{"compound": "PbSn₃O₈", "space_group": "P3₂21, No. 154", "method": "HSE", "cell volume per atom [Å^3/atom]": 18.4}
{"compound": "BaZnCl₄", "space_group": "Pnna, No. 52", "method": "HSE", "cell volume per atom [Å^3/atom]": 29.5, "experiment": "BaZnCl4 (Pbcn): volume 28.37 Å³/atom (diffraction)"}